We ran v2-sregTM on cubic CoN in F-43m, #216 (-1% biaxial strain parallel to (110)) and found that its mean density of states in a window of roughly ±0.2 eV centred on EF is 0.737 states/eV per atom and its average Fermi velocity is 4.823 10⁵ m/s.
We ran DFT-r2SCAN on tetragonal LaRhSiP in P4/nmm, #129 and found that its B0 is 106 GPa.
When cubic MgTaRuIr in F-43m, #216 is calculated with HSE03, the calculated energy band gap is 0.30 eV.
Experiment gives ZnO (P63mc) a band gap of 3.4 eV. When ZnO in P3m1 is calculated with rMS-RPBEl, the calculated direct gap Eg,dir is 0.771 eV.
In the lab, unstrained SrPtGe3 (I4mm) shows a = 4.486, c = 10.136 Å (X-ray powder diffraction). We ran DFT-r2SCAN on tetragonal SrPtGe3 in I4mm, #107 (-3% biaxial strain parallel to (001)) and found that its unit cell dimension a is 4.379 Å, its cell length c is 10.41 Å, its ρ is 8.326 g/cm³, its average nearest-neighbor distance is 2.636 Å, its shortest Ge nearest-neighbour distance is 2.473 Å and its distance from germanium to the furthest atom in its first coordination sphere is 2.678 Å.
When trigonal Nb2Au4Cd3 in P-3m1, #164 (in the Zr2Au4Cd3 lattice) is calculated with DFT-PBEsol, the mean density of states in a window of roughly ±0.2 eV centred on EF is 0.625 states/eV per atom, the VRH shear modulus G is 27.99 GPa, the VRH-averaged elastic modulus E is 77.25 GPa, the C11 is 187.2 GPa, the C12 is 93.76 GPa and the C13 is 70.73 GPa.
We ran DFT-r2SCAN on monoclinic YInN2 in C2/m, #12 and found that its me* is 0.19 m0.
When triclinic Sn2S3Se in P-1, #2 (-2.4% biaxial strain parallel to (001)) is calculated with PBEsol0, the calculated energy band gap is 1.94 eV.